NiV₂S₄ [C2/m] / revPBE / volume: 15 Å³/atom
Co₂PtIrSi₄ [Pm] / PET-OMat-S (machine-learned potential) / volume: 13 Å³/atom
Nb2Se3Te [P3m1], +2% biaxial strain in the (0001) plane / PBE+D3(BJ) / volume: 22 Å³/atom
Cd₃Zn₃STe₅ [P3m1] / DFT (r2SCAN) / volume: 30 Å³/atom
Ba₂Si (dibarium silicide) [Fm-3m] / DFT (PBE) / volume: 42 Å³/atom
ordered HfS₁.₅Se₀.₅ [P3m1], under 8 GPa pressure / PBE+D3(BJ) / volume: 19 Å³/atom
ordered Al₁.₅Ga₀.₅O₃ [R3], -1% biaxial strain parallel to (0001) / PET-OMat-S (machine-learned potential) / volume: 9 Å³/atom
Sn₂Cd₂Se₃Te [Pmmm] / DFT (PBE) / volume: 27 Å³/atom
rock-salt lithium chloride / PBE+D3 / volume: 17 Å³/atom; vs lab value: volume 17.00 Å³/atom (diffraction)
Pb2TiTaO6 [P4/mmm] / DFT (PBEsol) / volume: 13 Å³/atom
Fe₂Co₂PtNi₇ [Pmm2] / PET-OMat-S (machine-learned potential) / volume: 11 Å³/atom
Nb4AsP3 [C2], +3% uniaxial strain along [010] / DFT (PBEsol) / volume: 16 Å³/atom